First-principles data

Within DFT (LDA), MoPt2 (Immm) (+1.6% biaxial strain in the (100) plane) is found to have a mean atomic volume of 15.0 A^3/atom. Experimentally, unstrained MoPt2 (Immm) has a volume of 15.06 Å³/atom (diffraction). rock-salt InP (Fm-3m) (-0.5% biaxial strain in the (110) plane) was studied in CHGNet 0.3.0 (machine-learned potential), where its mean atomic volume equals 21.1 A^3/atom. Experiment gives unstrained InP (F-43m) a volume of 25.27 Å³/atom (diffraction).